crystal; symmetry; case; functional; remark; calculated E_gap [eV]; measured
triclinic IrTe2; P-1; (001) surface, 8.5 Å film; GGA-PBEsol; -; 0.00; bulk IrTe2 (C2/m): band gap = 0 eV (a metal, no gap)
TaSe₂H; R3m, rhombohedral; sheet, 3-layer-thick film; HSE12s; -; 2.50; -
HfS (110); I4₁md, tetragonal; 13.1 Å slab; HSE06 hybrid DFT; -; 0.34; -
Ga₃RhSc₃Si₂; P6̄2m, hexagonal; -; r2SCAN meta-GGA; -; 0.00; -
MgZnSe2; Cmmm; -; DD-RSH-CAM; -; 3.49; -
CdBeSe₂ (010); Pna2₁, orthorhombic; 11.9 Å slab; HSE12s; -; 3.22; -
NiPSe₃; R3̄, rhombohedral; -; PBEsol+DMFT; not the ground state; 2.08; NiPSe3 (C2/m): optical gap = 1.2 eV
Zn₂CdSTe₂ (100); I4̄m2, tetragonal; 4.2 Å slab; GGA-PBEsol; -; 1.54; -
CeSr₂O₄; Pbam, orthorhombic; -; r2SCAN meta-GGA; -; 2.54; -
CdPbOCl₂ (010); P2₁/c, monoclinic; 6.0 Å slab; HSE06 hybrid DFT; -; 4.68; -
BiSF; P63mc; -; r²SCAN+rVV10; -; 1.96; -
tetragonal perovskite HfSrO₃; -; -; WC; -; 4.03; HfSrO3 (cubic perovskite, Pm-3m): band gap = 6.1 eV
PtIr₂Fe; I4̄m2, tetragonal; -; r2SCAN meta-GGA; -; 0.00; -
AgRu₂Y₄ (101̄1); R3̄m, rhombohedral; 8.2 Å slab; r2SCAN meta-GGA; -; 0.00; -
Bi2SeO6; Ccce; (110) surface, 8.0 Å film; GGA-PBEsol; -; 2.60; -
V₆HfGe₆; P6/mmm, hexagonal; -; HSE06 hybrid DFT; -; 0.00; -
InIrY₂; P4/mmm, tetragonal; -; HISS; -; 0.00; -
Ag4ZnCdSi2S4Se4; P1; -; r2SCAN meta-GGA; -; 1.13; -
Al₂Ga₃N₂P₃ (010); Cm, monoclinic; 3.6 Å slab; HISS; -; 3.59; -
V₂Hf₂C₃; C2/m, monoclinic; -; PBEsol+DMFT; -; 0.00; -
Ge₃C; R3̄m, rhombohedral; -; r2SCAN meta-GGA; -; 0.00; -
NbBa₂Li₃N₄ (001); C2/c, monoclinic; 14.3 Å slab; HISS+SOC; -; 2.67; -
SnGe₂Se₂Te (110); Cmc2₁, orthorhombic; 11.4 Å slab; HSEsol; -; 1.21; -
Ni₆PdCo₂ (001); C2/m, monoclinic; 21.3 Å slab; r2SCAN meta-GGA; -; 0.00; -